| crystal | symmetry | method | atomic volume [Å3/atom] | experiment |
|---|---|---|---|---|
| quaternary Heusler VMnCoAl | F-43m | DFT (r2SCAN) | 11.5 | - |
| Zr₃O | Cmmm, orthorhombic | DFT (r2SCAN) | 17.8 | Zr3O (R-3c): volume = 17.83 Å³/atom (diffraction) |
| rutile-type CoO₂ | - | DFT (r2SCAN) | 8.5 | CoO2 (Cm): volume = 10.12 Å³/atom (diffraction) |
| SrLi₄Te₃ | R-3m, rhombohedral | DFT (PBE) | 26.8 | - |
| V₂Rb₃Br₇ | Cmmm, orthorhombic | r2SCAN+U | 33.2 | - |
| Be₃NiTi₂ | R-3m, rhombohedral | DFT (r2SCAN) | 11.3 | - |
| ReTa₃ | Pm-3n, cubic | DFT (r2SCAN) | 17.2 | - |
| Ta₂CaO₆ | C2/c, monoclinic | DFT (PBE) | 13.1 | Ta2CaO6 (Pnma): volume = 12.41 Å³/atom (diffraction) |
| Bi₃NaO₄Cl₂ | Amm2, orthorhombic | HSE06+D3 | 17.5 | - |
| ScCsCl₃ | P6₃/mmc, hexagonal | r2SCAN+rVV10 | 27.8 | volume = 28.28 Å³/atom (diffraction) |
| TcCrLiO₄ | P4₁22, tetragonal | r2SCAN+U | 10.6 | - |
| NiZrGe | R3m, rhombohedral | DFT (PBE) | 16.5 | - |
| GdTa2B6 | P6/mmm | DFT (PBE) | 10.0 | - |
| Sr2Sb | P-62m | DFT (r2SCAN) | 37.5 | Sr2Sb (I4/mmm): volume = 36.29 Å³/atom (diffraction) |
| VCaLi₃N₃ | C2/m, monoclinic | r2SCAN+rVV10 | 10.7 | - |
| PtCs₃I | R3c, rhombohedral | r2SCAN+rVV10 | 51.2 | - |